HSE06 gives In3BPSb3 (R3m) an average volume per atom of 28.2 Å^3/atom. AM05 gives LaNbO4 (I41/amd, No. 141) an average volume per atom of 16.4 Å^3/atom. In experiments on LaNbO4 (C2/c), the volume is 13.95 Å³/atom (diffraction). MACE-MPA-0 (machine-learned potential) predicts that CdMg4STe4 (Imm2, No. 44) has an average volume per atom of 32.5 Å^3/atom. HSE06+D3(BJ) predicts that ordered GeS1.5Se0.5 (Cm, No. 8) has an average volume per atom of 25.5 Å^3/atom.